| crystal | space group | system | theory | remark | result | observed |
|---|---|---|---|---|---|---|
| Ni3Sn4 | C2/m, monoclinic | - | HSE06 | - | lowest optical-branch frequency at the BZ center (negative for an imaginary mode) 98.63 cm⁻¹ | - |
| CaAl2S4 | I422, tetragonal | - | HSE06 | without LO-TO splitting | ω_max(Γ) 522 cm⁻¹ | - |
| Cs2MgI2Br2 | I4/mmm, tetragonal | - | HISS | doubtful: it includes the strain energy of another functional's geometry | ΔH_mix relative to Cs2MgBr4 (I4/mmm) and Cs2MgI4 (I4/mmm) -19.00 meV per atom | - |
| Ba2ZnH6 | P-3m1, trigonal | - | PBEsol | - | bulk elastic modulus 46 GPa | - |
| Ta2CrMn | P4/mmm | - | r²SCAN+SOC | - | density of states within about 0.2 eV of the Fermi energy 0.745 states/eV per atom | - |
| NaBiS2 | R-3m, rhombohedral | - | r2SCAN | - | lowest optical-branch frequency at the BZ center (negative for an imaginary mode) 78.30 cm⁻¹; ⟨ε∞⟩ 7.621; mean long-wavelength refractive index 2.761 | - |
| ZnPbSnSe3 | P3m1 | - | PET-MAD-S 1.6 (machine-learned potential) | doubtful: it relaxed to a cell whose proportions differ from the given one's by over 8%; without LO-TO splitting | ω_max(Γ) 203 cm⁻¹ | - |
| Au2ZnSiTe4 | I-42m, tetragonal | - | LAK | doubtful: it includes the strain energy of another functional's geometry | ΔEf -0.16 eV atom⁻¹ | - |
| In4AlP4As | Imm2, orthorhombic | - | HSE06 | - | calculated E_gap 1.54 eV | - |
| Mg6Te5S | Pm, monoclinic | - | PBEsol+D3 | doubtful: it includes the strain energy of another functional's geometry | ΔEf -0.89 eV atom⁻¹ | - |
| ordered Sr0.25Ba0.75S | P4/mmm, tetragonal | - | r2SCAN | doubtful | electron effective mass m* 0.45 m₀ | - |
| PdTe2Se3 | Pm, monoclinic | - | LDA | doubtful: the cell and its end members may not have kept one structure | ΔH_mix relative to PdTe5 (P2/m) and PdSe5 (P2/m) -24.33 meV per atom | - |
| Al3NAs2 | I-4m2, tetragonal | +1.5% uniaxial strain along [110], other dimensions held | PBEsol | - | calculated E_gap 0.23 eV | - |
| SP2O6F2 | P-3 | - | rVV10 | - | single-crystal elastic constant C13 14.97 GPa; single-crystal elastic constant C33 31.16 GPa; single-crystal elastic constant C44 19.56 GPa; VRH Poisson's ratio 0.181 | - |
| delafossite RhPdO2 | - | -2% uniaxial strain along [11-20] | PBEsol | - | volume per atom 11.7 Å^3/atom | - |
| MgGa2Zn2 | I4/mmm, tetragonal | - | MACE-MPA-0 (machine-learned potential) | - | single-crystal elastic constant C44 12.23 GPa; VRH Poisson's ratio 0.402; longitudinal sound speed in the polycrystalline material 3.468 km/s; polycrystalline transverse sound velocity 1.407 km/s; θD from the mean sound velocity 180.0 K | - |
| GeS2 | Pna2_1, orthorhombic | on the lattice of SiS2 | r2SCAN | - | lowest optical-branch frequency at the BZ center (negative for an imaginary mode) 75.88 cm⁻¹; ⟨ε∞⟩ 5.866; mean long-wavelength refractive index 2.422 | unstrained GeS2 (amorphous): refractive index = 2.1635 (at 532 nm) |
| Ba3SrAg4Te6 | Cm | - | PBEsol | - | polycrystalline transverse sound velocity 1.679 km/s; θD from the mean sound velocity 177.2 K | - |
| NiRh4Al5 | P4/m, tetragonal | - | MACE-MPA-0 (machine-learned potential) | doubtful: the cell is unstable against strain in DFT | single-crystal elastic constant C44 113.8 GPa; VRH Poisson's ratio 0.291; longitudinal sound speed in the polycrystalline material 6.493 km/s; polycrystalline transverse sound velocity 3.527 km/s; θD from the mean sound velocity 494.9 K | - |
| L21 ZrCu2In | - | at 6 GPa | LDA | - | volume per atom 14.8 Å^3/atom | ZrCu2In (Fm-3m) at ambient pressure: volume = 16.15 Å³/atom (diffraction) |
| ordered Mg0.6Zn0.4 | P-3m1, trigonal | - | LDA | - | density of states within about 0.2 eV of the Fermi energy 0.233 states/eV per atom | - |
| H-LaBO3 | - | - | HSE06 | - | calculated minimum direct band gap 6.683 eV | - |
| Ru2Ga3 | I4/mmm | +0.75% uniaxial strain along [100] | PBEsol | - | density of states within about 0.2 eV of the Fermi energy 0.412 states/eV per atom; strain energy 0.536 meV per atom; uniaxial stress (tension positive) 1.675 GPa | - |
| NaLi4NBr2 | R-3m | - | HSE06 | - | calculated minimum direct band gap 2.535 eV; reciprocal of the direction-averaged inverse hole effective mass 1.064 m₀; Hill-averaged shear modulus GH 20.90 GPa; E_VRH 52.00 GPa; single-crystal elastic constant C11 62.45 GPa; single-crystal elastic constant C12 24.82 GPa | - |